Calculated properties

Formula  Symmetry  Method  Volume [Å³ per atom]  measured
Bi2 Mg2 Sr1  P-3m1, #164  r²SCANh  32  -
Cs1 Gd1 Te3 Zn1  Cmcm, #63  r²SCAN+rVV10  36  volume = 35.98 Å³/atom (153 K, diffraction)
As1 Nd1 O1 Zn1  P4/nmm, #129  r²SCAN+rVV10  18  -
Ba1 Ga2 Sb2  Pnma, #62  r²SCAN+rVV10  29  volume = 29.04 Å³/atom (293 K, diffraction)
La2C2F  C2/m  r2SCAN meta-GGA  18  -
Au32TeS15  P-43m  B3LYP  27  -
B8 Ru6 Ta7  P6/m, #175  r²SCAN+rVV10  12  -
Ti6Mn5Al  Immm  r2SCAN meta-GGA  15  -